Computed values

YGa2Si2 (P-3m1) | DFT (r2SCAN) | electrical resistivity at 300 K 18 μΩ·cm
GdAsO4 (I41/amd), +1.12% shear strain between [110] and [001] | DFT (r2SCAN) | largest on-site spin moment 6.936 μ_B | ΔE vs. the undeformed cell 0.310 meV atom⁻¹ | shearing stress (τ) 0.653 GPa
MgZrPtAg intermetallic (F-43m, No. 216) | optB86b-vdW | average DOS within approximately ±0.2 eV of the Fermi level 0.708 states/eV per atom | ⟨vF⟩ 4.163 10⁵ m/s
PdSe2Br2Cl4 (P-1, No. 2), under 4 GPa | r2SCAN+D3(BJ) (remark: without LO-TO splitting) | top zone-centre optical mode 398 cm⁻¹
RbHgBiF6 (P312) | DFT (r2SCAN) (remark: doubtful: two programs disagree under PBEsol) | cell length c 5.599 Å
strontium scandium sulfide SrSc2S4 (I422, No. 97), in the SrAl2S4 lattice | DFT-PBEsol (remark: doubtful) | static dielectric constant 12
ordered TiS0.5Se0.5Te (P3m1, No. 156) | rVV10 | lowest optical-branch frequency at the BZ center (negative for an imaginary mode) 22.34 cm⁻¹
calcium manganese fluoride CaMnF6 (R-3, No. 148), [0001] axis strained uniaxially by -4.5% | HISS | atomic volume 16 Å^3/atom
Ac2Lu2Te5S (Cm), -2.4% biaxial strain in the (010) plane | hybrid DFT (HSE06) | calculated bandgap 0.6 eV
BeCdSn2P4 (I-4) | hybrid DFT (HSE06) | calculated lowest direct bandgap 1.618 eV
TaNbCo3Cu intermetallic (R3m, No. 160) | DFT-PBEsol | lowest optical-branch frequency at the BZ center (negative for an imaginary mode) -85.29 cm⁻¹
scandium gold sulfide Sc5AuS8 (F-43m, No. 216) | DFT (LDA) | atomic volume 21 Å^3/atom
RbTlCuAuI4 (C2, No. 5), [100] axis strained uniaxially by -1% | hybrid DFT (HSE06) | ΔE vs. the undeformed cell 0.175 meV atom⁻¹ | uniaxial stress σ (positive in tension) -0.133 GPa
ordered CuAl0.5Ga0.5O2 (P-6m2, No. 187), (2,2) superlattice | PET-MAD-S 1.6 (machine-learned potential) | atomic volume 10 Å^3/atom
In2Ga2TeSeS2 (Cm) | r2SCAN+D3(BJ) | formation energy -0.6 eV per atom
ordered WS0.75Se1.25 (P3m1, No. 156), +1.2% isotropic strain within the (0001) plane | PET-OMAD-S+D3(BJ) (machine-learned potential) | ΔE vs. the undeformed cell 4.515 meV atom⁻¹ | mean in-plane stress (negative in compression) 3.291 GPa
NbPt4 (I4/m) | SevenNet-l3i5 (machine-learned potential) | formation energy -0.6 eV per atom
cubic boron nitride | DD-r2SCANH | calculated lowest direct bandgap 11.44 eV; vs experimental value: BN (hexagonal (h-BN), P63/mmc): smallest direct gap = 6.45 eV (film, doped, 300 K, photocurrent excitation spectroscopy)
titanium silicide Ti2Si (I4/mcm, No. 140) | MS1 | atomic volume 16 Å^3/atom
iridium gallium germanide Ir4Ga3Ge (P4/mmm, No. 123) | PET-OMat-S (machine-learned potential) | Hill-averaged shear modulus GH 57.88 GPa | Young's modulus (Voigt–Reuss–Hill average) 158.8 GPa | single-crystal elastic constant C11 356.6 GPa | single-crystal elastic constant C12 80.24 GPa | single-crystal elastic constant C13 181.2 GPa | single-crystal elastic constant C33 255.7 GPa
ordered Sn0.25Si0.375Ge0.375 (Cm, No. 8) | DFT-PBEsol | highest zone-center phonon frequency of the computed cell 371.8 cm⁻¹ | mixing energy relative to SnSi3 and SnGe3 in the Imm2 structure 11.26 meV atom⁻¹
VF2Cl2 (P2/c, No. 13), under 4.5 GPa | r2SCAN+D3(BJ) | lattice parameter a 4.662 Å | cell length b 7.222 Å | cell length c 4.729 Å | ρ_calc 3.348 g/cm3 | mean distance to the closest neighbouring atom 1.970 Å
SnGe3Si6 (Imm2), +3% biaxial strain in the (100) plane, other dimensions held | BEEF-vdW | ΔE vs. the undeformed cell 21.37 meV atom⁻¹ | mean in-plane stress (negative in compression) 4.769 GPa
SnPt2Se6 (C2/m) | LMBJ (remark: doubtful) | me* 0.52 m_0